Fe(CH6N4S)2(SCN)2 (P-1): calculated and measured properties

Volume. Calculations give 10.63 Å³/atom with r²SCAN+rVV10. Measurements give 11.52 Å³/atom (273 K, diffraction).